Calculated properties

MACE-MPA-0 (machine-learned potential) run on FeCoNi2 [R3m] (remark: without LO-TO splitting) finished: top optical phonon = 241 cm⁻¹
HSE06@PBE run on GeSiO4 [Cmmm], (100) biaxial strain, ε = +2% finished: computed band gap = 4.44 eV
DFT (PBE) run on Li2FeCuO4 [I-4m2] finished: density of states within about 0.2 eV of the Fermi level = 0.514 states/eV per atom, spin polarisation near the Fermi level = -17.46 %, largest spin moment on one atom = 2.665 μB
PBE+D3(BJ) run on Al2SeS [P-6m2] finished: hole mass (harmonic mean over directions) = 0.508 m_e
DFT (r2SCAN) run on Ru4Pd3 [R3], at 10 gigapascals finished: density of states within about 0.2 eV of the Fermi level = 1.183 states/eV per atom
PET-OMAD-S (machine-learned potential) run on CoB [Pnma], +1% uniaxial strain along [100] finished: volume = 7.5 Å³ per atom [experimental value: unstrained CoB (Pnma): volume 7.86 Å³/atom (diffraction)]
DFT (r2SCAN) run on CdSc2S4 [I-4] finished: hole mass (harmonic mean over directions) = 2.427 m_e
DFT-LDA run on PdIrSi [P-62m] finished: energy of formation = -0.57 eV per atom